Calculated properties

At the SOGGA level, a (110)-oriented slab of PbPtHf (about 11 Å thick, with Si for the outermost Pb) shows an electron work function of 4.01 eV. According to r2SCAN+D3(BJ)-ATM, a neutral N vacancy (next to 4 In, 1 Sc and 1 Y) in YScIn2N4 (I4/mmm) (32-atom cell, from the pure elements) has an energy of formation of 2.20 eV. At the r2SCAN+D3(BJ)-ATM level, the (010) surface plane of SrBaGe2 (Pmc21) (18.8 Å film) shows an electron work function of 2.54 eV. According to PBEsol, the point defect C_N (site 2 of 5) in Ga3In3N5As (P3m1) (1 in 20) has a substitution energy of 2.18 eV. According to HSE06, the point defect Ga_In in InRh4TiMg2 (P4/mmm) (1 in 4) has a substitution energy of -0.55 eV. According to r2SCAN, the point defect S_Se (site 2 of 2) in BiSc4AsSe2 (P2/m) (1 in 8) has an a-axis lattice constant of 6.827 angstrom, a cell parameter along the b axis of 3.934 angstrom, a length of lattice vector c of 6.905 angstrom, an average distance from the impurity site to the 6 nearest atoms of 2.606 angstrom and a per-atom volume change ΔV/V_0 of -0.962 %. At the HSEsol level, the (101) surface plane of CoGe2 (I4/mcm) (3.8 Å film) (remark: doubtful: it includes the strain energy of another functional's geometry) shows a γ_surf of 1.25 J m-2. According to DSH, Se substituting for O (site 2 of 3) in UCd2O5 (C2/c) (1 in 20) has a computed max. energy gap near E_F of 3.842 eV and a computed energy gap between occupied and unoccupied states of 3.842 eV. According to r2SCAN, an ultrathin sheet of ZrHfS2Te2 has an a-axis lattice constant of 3.819 angstrom, a cell parameter along the b axis of 6.610 angstrom and a thickness between the outermost atoms of 3.746 angstrom. At the HSE06 level, AlB2N2P (I-4m2) shows a computed max. energy gap near E_F of 2.011 eV and a computed energy gap between occupied and unoccupied states of 2.011 eV. At the PBEsol level, Al5In2Sb7 (Imm2) shows a computed max. energy gap near E_F of 0.822 eV and a computed energy gap between occupied and unoccupied states of 0.822 eV. At the r2SCAN level, Mg2B (C2/m) shows a minimum interatomic distance of 1.819 angstrom. At the LDA level, an ultrathin sheet of GeSb2Te4 (R3m) (2 layers) (remark: doubtful) shows an electron work function of 5.26 eV. According to HSE06, the point defect P_Cu in rhombohedral CuLaO3 (1 in 8) (remark: doubtful: the cells may differ in a second way, such as a distortion that only some of them made, so their differences needn't come from the stated change) has a density of electronic states g(E) within roughly 0.4 eV on either side of the Fermi level of 0.064 states/eV per atom. At the HSE12s+SOC level, a neutral Rh vacancy in Ca2RhAl3 (R-3m) (24-atom cell) shows a density of electronic states g(E) within roughly 0.4 eV on either side of the Fermi level of 0.419 states/eV per atom. According to PBEsol, TiTa2Mo3 (P4/mmm) has a lowest optical-branch frequency at the BZ center (negative for an imaginary mode) of 64.35 cm-1. According to sX-LDA, the (11-20) surface plane of LiN3 (R-3m) (4.9 Å film) has an E_vac − E_CBM of 2.09 eV. At the PBEsol level, the (110) surface plane of Mo2NbTa (P4/mmm) (9.0 Å film) shows an electron work function of 4.59 eV. According to r2SCAN, Fe5B2 (Cmmm) has a formation energy of -0.19 eV atom⁻¹. At the PBEsol level, the point defect Zr_Nb in Nb2TaV3C6 (P-1) (1 in 4) shows a substitution energy of -0.39 eV. According to HSE06, the point defect Li_Cu (site 1 of 2) in Cu4Ag3 (R3) (6.25% Li) has a density of electronic states g(E) within roughly 0.4 eV on either side of the Fermi level of 0.234 states/eV per atom. According to HSE06+D3(BJ), the point defect Br_Te (6-fold site) in sulphotsumoite (Bi3Te2S) (1 in 12) has a computed energy gap between occupied and unoccupied states of 0.000 eV. According to r2SCAN+rVV10, Ca substituting for Zr in Ruddlesden-Popper Ba2ZrO4 (I4/mmm) (1 in 5) has a substitution energy of 7.40 eV. According to HSE06, a (110)-oriented slab of Pt4MoW (about 8 Å thick, with Fe for the outermost Mo) has a net magnetization of 0.31 μB/atom. According to PET-MAD-S 1.6+D3(BJ) (machine-learned potential), LiVOsSn (F-43m) has a mean atomic volume of 14.6 Å³ per atom. According to HISS+SOC, the (100) surface plane of W2SrBaO8 (I-4m2) (11.8 Å film) has an E_vac − E_CBM of 2.18 eV. At the LDA level, a sheet of Ge2SeTe (Pmc21) (1 layer) shows an E_vac − E_CBM of 3.71 eV. According to PBEsol, Fe2Na2OSe2 (I4/mmm) has an aggregate shear-wave velocity V_S of 2.422 km/s and a Debye temperature from elastic wave velocities of 312.7 K. Measurements on it find a Debye temperature of 277 K (polycrystal, calorimetric, T^3 term of low-temperature heat capacity). At the PET-OMat-S (machine-learned potential) level, FeMn3Ce2Ge4 (C222) shows a shear modulus (VRH average) of 48.69 GPa, a Young's modulus E in the Hill approximation of 125.6 GPa, a largest normal-mode wavenumber at the simulation cell's Brillouin-zone center of 281.4 cm-1, a Poisson's ratio (Voigt–Reuss–Hill average) of 0.290, a longitudinal acoustic velocity (polycrystalline average) of 4.642 km/s and an aggregate shear-wave velocity V_S of 2.525 km/s. At the BEEF-vdW level, the (010) surface plane of Bi2ZnO4 (C2/m) (8.5 Å film) shows an E_vac − E_CBM of 3.26 eV. At the r2SCAN level, the point defect Sb_Cd in CdSnSe2 (P4/mmm) (1 in 8) shows a density of electronic states g(E) within roughly 0.4 eV on either side of the Fermi level of 0.168 states/eV per atom. At the rev-vdW-DF2 level, the (100) surface of PtGaSi (P4/nmm) (10.3 Å film) (remark: doubtful: it includes the strain energy of another functional's geometry) shows a γ_surf of 1.27 J m-2.